Simulation summary

We ran r²SCAN+rVV10 on LaSeBr (P21/c, #14) and found that its cell volume per atom is 32.0 Å^3/atom.
We ran r2SCAN on Pb4ZnTe5 (P3m1, #156) and found that its cell volume per atom is 34.5 Å^3/atom.
We ran PBEsol on Li2CoRhO4 (P2/m, #10) and found that its cell volume per atom is 8.6 Å^3/atom.
When Ac2MgHfO6 (P21/c, #14) is calculated with HSE06, the cell volume per atom is 13.7 Å^3/atom.
When WSI (F-43m) is calculated with r2SCAN, the cell volume per atom is 23.7 Å^3/atom.
We ran HSE06 on rutile TaO2 (P42/mnm, #136) and found that its cell volume per atom is 11.7 Å^3/atom. Experimentally, TaO2 (I41/a) has a volume of 11.31 Å³/atom (diffraction).
When MgPdSe (F-43m, #216) is calculated with r2SCAN, the cell volume per atom is 19.1 Å^3/atom.
We ran r2SCAN on LuOs3B2 (P6/mmm, #191) and found that its cell volume per atom is 13.1 Å^3/atom. When it is measured, the volume is 13.16 Å³/atom (diffraction).